First-principles data

Task: estimate the Boltzmann equation in PET-MAD, on a structure that the potential relaxed and DFT didn't result for BaB2S4 (Cccm) (temperature: 300).
Answer: directionally averaged lattice contribution to the thermal conductivity at room temperature (MLFF + BTE) 7.25 W m-1 K-1, κL along the highest-κL direction (BTE, MLIP, 300 K) 16.04 W m-1 K-1, phonon thermal conductivity κph in the direction where it is lowest, from the Boltzmann equation with an ML potential at room temperature 2.72 W m-1 K-1, max/min LTC anisotropy at room temperature (MLIP-BTE) 5.90, Tr(κL)/3 of the isotope-pure crystal at room temperature from the phonon Boltzmann equation with an ML interatomic potential 7.50 W m-1 K-1 and phonon ⟨Γ/ω⟩ at room temperature (MLIP, BTE) 1.6 %

Task: estimate the Boltzmann equation in PET-OMAD (on a structure that the potential relaxed and DFT didn't) result for GaScS3 (Pmn21) (temperature: 300).
Answer: directionally averaged lattice contribution to the thermal conductivity at room temperature (MLFF + BTE) 6.40 W m-1 K-1, κL along the highest-κL direction (BTE, MLIP, 300 K) 10.40 W m-1 K-1, phonon thermal conductivity κph in the direction where it is lowest, from the Boltzmann equation with an ML potential at room temperature 2.90 W m-1 K-1, max/min LTC anisotropy at room temperature (MLIP-BTE) 3.52, Tr(κL)/3 of the isotope-pure crystal at room temperature from the phonon Boltzmann equation with an ML interatomic potential 6.50 W m-1 K-1 and phonon ⟨Γ/ω⟩ at room temperature (MLIP, BTE) 1.3 %

Q: What does Boltzmann equation in PET-OMAD, on a structure that the potential relaxed and DFT didn't give for K2Pd3Te4 (Fddd) (temperature: 300)?
A: The directionally averaged lattice contribution to the thermal conductivity at room temperature (MLFF + BTE) is 0.29 W m-1 K-1, the κL along the highest-κL direction (BTE, MLIP, 300 K) is 0.35 W m-1 K-1, the phonon thermal conductivity κph in the direction where it is lowest, from the Boltzmann equation with an ML potential at room temperature is 0.22 W m-1 K-1, the max/min LTC anisotropy at room temperature (MLIP-BTE) is 1.56, the Tr(κL)/3 of the isotope-pure crystal at room temperature from the phonon Boltzmann equation with an ML interatomic potential is 0.30 W m-1 K-1 and the phonon ⟨Γ/ω⟩ at room temperature (MLIP, BTE) is 7.5 %.

Q: What does Boltzmann equation in PET-MAD (on a structure that the potential relaxed and DFT didn't) give for InZn2NaS4 (R-3m) (temperature: 300)?
A: The directionally averaged lattice contribution to the thermal conductivity at room temperature (MLFF + BTE) is 4.40 W m-1 K-1, the κL along the highest-κL direction (BTE, MLIP, 300 K) is 5.40 W m-1 K-1, the phonon thermal conductivity κph in the direction where it is lowest, from the Boltzmann equation with an ML potential at room temperature is 2.30 W m-1 K-1, the max/min LTC anisotropy at room temperature (MLIP-BTE) is 2.34, the Tr(κL)/3 of the isotope-pure crystal at room temperature from the phonon Boltzmann equation with an ML interatomic potential is 4.40 W m-1 K-1 and the phonon ⟨Γ/ω⟩ at room temperature (MLIP, BTE) is 2.3 %.

Q: What does Boltzmann equation in PET-MAD (on a structure that the potential relaxed and DFT didn't) give for PtGeSe (Pca21) (temperature: 300)?
A: The directionally averaged lattice contribution to the thermal conductivity at room temperature (MLFF + BTE) is 15.70 W m-1 K-1, the κL along the highest-κL direction (BTE, MLIP, 300 K) is 17.00 W m-1 K-1, the phonon thermal conductivity κph in the direction where it is lowest, from the Boltzmann equation with an ML potential at room temperature is 13.8 W m-1 K-1, the max/min LTC anisotropy at room temperature (MLIP-BTE) is 1.23, the Tr(κL)/3 of the isotope-pure crystal at room temperature from the phonon Boltzmann equation with an ML interatomic potential is 16.20 W m-1 K-1 and the phonon ⟨Γ/ω⟩ at room temperature (MLIP, BTE) is 0.3 %.

Q: What does Boltzmann equation in PET-MAD (on a structure that the potential relaxed and DFT didn't) give for gudmundite (FeSbS) (temperature: 300, grain: 50)?
A: The directionally averaged lattice contribution to the thermal conductivity at room temperature (MLFF + BTE) is 17.60 W m-1 K-1, the κL along the highest-κL direction (BTE, MLIP, 300 K) is 19.20 W m-1 K-1, the phonon thermal conductivity κph in the direction where it is lowest, from the Boltzmann equation with an ML potential at room temperature is 15.9 W m-1 K-1, the max/min LTC anisotropy at room temperature (MLIP-BTE) is 1.21, the Tr(κL)/3 of the isotope-pure crystal at room temperature from the phonon Boltzmann equation with an ML interatomic potential is 17.80 W m-1 K-1 and the phonon ⟨Γ/ω⟩ at room temperature (MLIP, BTE) is 0.4 %.

Q: What does Boltzmann equation in PET-OMAD (on a structure that the potential relaxed and DFT didn't) give for anatase hafnium(IV) oxide (temperature: 300)?
A: The directionally averaged lattice contribution to the thermal conductivity at room temperature (MLFF + BTE) is 14.62 W m-1 K-1.
Experiment gives HfO2 (monoclinic, P21/c) a thermal conductivity of 1.14 W/(m K).

Task: estimate the Boltzmann equation in PET-MAD (on a structure that the potential relaxed and DFT didn't) result for chalcopyrite cadmium silicon diarsenide (temperature: 300, grain: 50).
Answer: directionally averaged lattice contribution to the thermal conductivity at room temperature (MLFF + BTE) 8.50 W m-1 K-1, κL along the highest-κL direction (BTE, MLIP, 300 K) 8.80 W m-1 K-1, phonon thermal conductivity κph in the direction where it is lowest, from the Boltzmann equation with an ML potential at room temperature 8.10 W m-1 K-1, max/min LTC anisotropy at room temperature (MLIP-BTE) 1.08, Tr(κL)/3 of the isotope-pure crystal at room temperature from the phonon Boltzmann equation with an ML interatomic potential 8.70 W m-1 K-1 and phonon ⟨Γ/ω⟩ at room temperature (MLIP, BTE) 0.9 %

Task: estimate the Boltzmann equation in PET-OMat (on a structure that the potential relaxed and DFT didn't) result for BaGaBO4 (P-6) (temperature: 300).
Answer: directionally averaged lattice contribution to the thermal conductivity at room temperature (MLFF + BTE) 2.70 W m-1 K-1, κL along the highest-κL direction (BTE, MLIP, 300 K) 3.70 W m-1 K-1, phonon thermal conductivity κph in the direction where it is lowest, from the Boltzmann equation with an ML potential at room temperature 2.10 W m-1 K-1, max/min LTC anisotropy at room temperature (MLIP-BTE) 1.74, Tr(κL)/3 of the isotope-pure crystal at room temperature from the phonon Boltzmann equation with an ML interatomic potential 2.70 W m-1 K-1 and phonon ⟨Γ/ω⟩ at room temperature (MLIP, BTE) 5.6 %

Q: What does Boltzmann equation in PET-MAD, on a structure that the potential relaxed and DFT didn't give for IrAsTe (Pmn21) (temperature: 300)?
A: The directionally averaged lattice contribution to the thermal conductivity at room temperature (MLFF + BTE) is 24.31 W m-1 K-1, the κL along the highest-κL direction (BTE, MLIP, 300 K) is 29.51 W m-1 K-1, the phonon thermal conductivity κph in the direction where it is lowest, from the Boltzmann equation with an ML potential at room temperature is 21.11 W m-1 K-1, the max/min LTC anisotropy at room temperature (MLIP-BTE) is 1.40, the Tr(κL)/3 of the isotope-pure crystal at room temperature from the phonon Boltzmann equation with an ML interatomic potential is 24.98 W m-1 K-1 and the phonon ⟨Γ/ω⟩ at room temperature (MLIP, BTE) is 0.3 %.

Q: What does Boltzmann equation in PET-MAD, on a structure that the potential relaxed and DFT didn't give for FeTe2 (iron ditelluride) (Pa-3) (temperature: 300)?
A: The directionally averaged lattice contribution to the thermal conductivity at room temperature (MLFF + BTE) is 11.80 W m-1 K-1, the κL along the highest-κL direction (BTE, MLIP, 300 K) is 11.80 W m-1 K-1, the phonon thermal conductivity κph in the direction where it is lowest, from the Boltzmann equation with an ML potential at room temperature is 11.8 W m-1 K-1, the max/min LTC anisotropy at room temperature (MLIP-BTE) is 1.00, the Tr(κL)/3 of the isotope-pure crystal at room temperature from the phonon Boltzmann equation with an ML interatomic potential is 12.27 W m-1 K-1 and the phonon ⟨Γ/ω⟩ at room temperature (MLIP, BTE) is 0.6 %.
In experiments on FeTe2 (Pnnm), the thermal conductivity is 3.36 W/(m K) (polycrystal, 300 K, measured total).

Q: What does Boltzmann equation in PET-MAD, on a structure that the potential relaxed and DFT didn't give for TiCu2Tl2S4 (P42/mcm) (temperature: 300)?
A: The directionally averaged lattice contribution to the thermal conductivity at room temperature (MLFF + BTE) is 0.65 W m-1 K-1, the κL along the highest-κL direction (BTE, MLIP, 300 K) is 0.87 W m-1 K-1, the phonon thermal conductivity κph in the direction where it is lowest, from the Boltzmann equation with an ML potential at room temperature is 0.20 W m-1 K-1, the max/min LTC anisotropy at room temperature (MLIP-BTE) is 4.43, the Tr(κL)/3 of the isotope-pure crystal at room temperature from the phonon Boltzmann equation with an ML interatomic potential is 0.65 W m-1 K-1 and the phonon ⟨Γ/ω⟩ at room temperature (MLIP, BTE) is 6.0 %.

Task: estimate the Boltzmann equation in PET-OMat (on a structure that the potential relaxed and DFT didn't) result for OsFeTiSi (P4/nmm) (temperature: 300).
Answer: directionally averaged lattice contribution to the thermal conductivity at room temperature (MLFF + BTE) 17.39 W m-1 K-1

Task: estimate the Boltzmann equation in PET-MAD, on a structure that the potential relaxed and DFT didn't result for BaRbI3 (Pnma) (temperature: 300).
Answer: directionally averaged lattice contribution to the thermal conductivity at room temperature (MLFF + BTE) 0.41 W m-1 K-1, κL along the highest-κL direction (BTE, MLIP, 300 K) 0.43 W m-1 K-1, phonon thermal conductivity κph in the direction where it is lowest, from the Boltzmann equation with an ML potential at room temperature 0.37 W m-1 K-1, max/min LTC anisotropy at room temperature (MLIP-BTE) 1.17, Tr(κL)/3 of the isotope-pure crystal at room temperature from the phonon Boltzmann equation with an ML interatomic potential 0.41 W m-1 K-1 and phonon ⟨Γ/ω⟩ at room temperature (MLIP, BTE) 4.8 %

Q: What does Boltzmann equation in PET-MAD, on a structure that the potential relaxed and DFT didn't give for KAg3O2 (Ima2) (temperature: 300)?
A: The directionally averaged lattice contribution to the thermal conductivity at room temperature (MLFF + BTE) is 1.60 W m-1 K-1, the κL along the highest-κL direction (BTE, MLIP, 300 K) is 2.10 W m-1 K-1, the phonon thermal conductivity κph in the direction where it is lowest, from the Boltzmann equation with an ML potential at room temperature is 0.98 W m-1 K-1, the max/min LTC anisotropy at room temperature (MLIP-BTE) is 2.15, the Tr(κL)/3 of the isotope-pure crystal at room temperature from the phonon Boltzmann equation with an ML interatomic potential is 1.61 W m-1 K-1 and the phonon ⟨Γ/ω⟩ at room temperature (MLIP, BTE) is 2.8 %.

Task: estimate the Boltzmann equation in PET-MAD, on a structure that the potential relaxed and DFT didn't result for Ac4La2O6Te3 (I4/mmm) (temperature: 300).
Answer: directionally averaged lattice contribution to the thermal conductivity at room temperature (MLFF + BTE) 8.11 W m-1 K-1, Tr(κL)/3 of the isotope-pure crystal at room temperature from the phonon Boltzmann equation with an ML interatomic potential 8.33 W m-1 K-1, phonon ⟨Γ/ω⟩ at room temperature (MLIP, BTE) 1.2 %, MLIP-BTE fraction of phonon thermal conductivity arising from intermode tunneling at room temperature 2 %, relative contribution of four-phonon processes to the scattering of heat-carrying modes at room temperature, from the Boltzmann transport equation with a machine-learned potential 10 % and phonon MFP at 50% of cumulative κL at room temperature from the Boltzmann transport equation with an MLIP 38.2 nm